First-principles data

1. KMgBS3 (space group P213): r2SCAN, Reuss's bound at 300 K r2SCAN Reuss-averaged bulk modulus at 300 K 26.7 GPa
2. NdCo2B2 (space group P2_1/c, no. 14): r2SCAN, Reuss's bound at 300 K r2SCAN Reuss-averaged bulk modulus at 300 K 169.4 GPa
3. SrHCl (strontium hydride chloride) (space group P4/nmm): r2SCAN, Reuss's bound at 300 K r2SCAN Reuss-averaged bulk modulus at 300 K 38 GPa
4. tantalum nickel silicide TaNiSi (space group Pnma): r2SCAN, Reuss's bound at 300 K r2SCAN Reuss-averaged bulk modulus at 300 K 229.4 GPa
5. Tm-Zn compound Tm$_{6}$Zn$_{23}$ (space group Fm-3m): r2SCAN, Reuss's bound at 300 K r2SCAN Reuss-averaged bulk modulus at 300 K 83.5 GPa
6. TcCdB4 (space group Pbam, no. 55): r2SCAN, Reuss's bound at 300 K r2SCAN Reuss-averaged bulk modulus at 300 K 206.3 GPa
7. molybdenum aluminum silicide MoAlSi (space group P3$_{2}$12): r2SCAN, Reuss's bound at 300 K r2SCAN Reuss-averaged bulk modulus at 300 K 182.6 GPa
8. Ag7Sn (space group Fm-3m): r2SCAN, Reuss's bound at 300 K r2SCAN Reuss-averaged bulk modulus at 300 K 86.4 GPa
9. lutetium cobalt carbide LuCoC$_{2}$ (space group Amm2): r2SCAN, Reuss's bound at 300 K r2SCAN Reuss-averaged bulk modulus at 300 K 169.3 GPa
10. lutetium chromium boride LuCrB$_{4}$ (space group Pbam): r2SCAN, Reuss's bound at 300 K r2SCAN Reuss-averaged bulk modulus at 300 K 201.3 GPa
11. B1 zinc oxide: r2SCAN, Reuss's bound at 300 K r2SCAN Reuss-averaged bulk modulus at 300 K 181.6 GPa [experiment: bulk modulus = 194 GPa (powder, 300 K, high-pressure X-ray diffraction)]
12. SmNbO$_{4}$ (samarium niobate) (space group P2$_{1}$/c): r2SCAN, Reuss's bound at 300 K r2SCAN Reuss-averaged bulk modulus at 300 K 133.6 GPa